Calculated properties

Compound & Symmetry & System & Method & Remark & Result & experiment \\
\hline
AgNbO$_3$ & R-3, #148 & - & HSE06@PBE & - & calculated band gap 4.14 eV & AgNbO3 (perovskite): band gap 2.7 eV (approximate value) \\
CoGeNi$_3$Si$_3$ & Pm, #6 & (010) in-plane biaxial strain of +1% & r2SCAN+rVV10 & - & density of states within about 0.2 eV of the Fermi level 0.277 states/eV per atom & - \\
CInNbSc & P-6m2, #187 & - & PET-OMat-S (machine-learned potential) & without LO-TO splitting & top optical phonon 563 cm⁻¹ & - \\
VMo3S6Se2 & Pm & - & PBE+D3(BJ) & - & volume 17.6 Å³ per atom & - \\
BiGeSb$_3$Te$_7$ & P3m1, #156 & - & HSE06@PBE & doubtful: the step to a band edge, which was taken from another method's bands, may not hold here & calculated band gap 0.33 eV & - \\
CSi$_7$ & Amm2, #38 & (001) in-plane biaxial strain of -1.2% & DFT (PBEsol) & - & density of states within about 0.2 eV of the Fermi level 0.084 states/eV per atom & - \\
PdRu & Pm-3m, #221 & - & revTPSS & - & density of states within about 0.2 eV of the Fermi level 1.075 states/eV per atom; mean Fermi velocity 4.887 10⁵ m/s & - \\
bcc Nb & - & - & DFT (PBEsol) & - & bulk modulus 188 GPa & bulk modulus 170 GPa (polycrystal, 293 K) \\
Mg$_2$O$_2$PSc & I4/mmm, #139 & at 4 GPa & DFT (PBEsol) & - & density of states within about 0.2 eV of the Fermi level 0.018 states/eV per atom & - \\
S$_2$V & P-3m1, #164 & - & DFT-LDA & - & volume 15.4 Å³ per atom & - \\
GePb$_5$Sn$_2$ & Pmm2, #25 & - & PET-OMAD-S (machine-learned potential) & - & bulk modulus 34 GPa & - \\
Ni$_4$Ti$_3$ & R-3, #148 & - & DFT (PBE) & - & lattice constant a 11.26 Å; lattice constant c 5.049 Å; density 6.801 g/cm³; mean distance to the nearest neighbour 2.451 Å & a = 11.24, c = 5.077 Å (hexagonal cell) \\
C$_3$Nb$_4$Ta$_2$ & C2/m, #12 & C2/m ordering, 39% unlike pairs & SevenNet-0 (machine-learned potential) & - & volume 14.2 Å³ per atom & - \\
CaH12O6Br2 & P321 & - & DFT (PBEsol) & - & lowest optical phonon at the zone centre (negative if imaginary) 63.16 cm⁻¹; mean electronic relative permittivity 2.748; long-wavelength refractive index (mean over directions) 1.657; birefringence (extraordinary less ordinary index) -0.052 & - \\
α-CsI$_3$Sn & Pm-3m, #221 & ε_[001] = +2%, uniaxial & DFT (PBEsol) & - & volume 47.5 Å³ per atom & unstrained CsI3Sn (Pnma): volume 43.59 Å³/atom (300 K, diffraction) \\
GaSe & - & 2D sheet & DFT (PBEsol) & - & mean electron mass 0.14 electron masses & - \\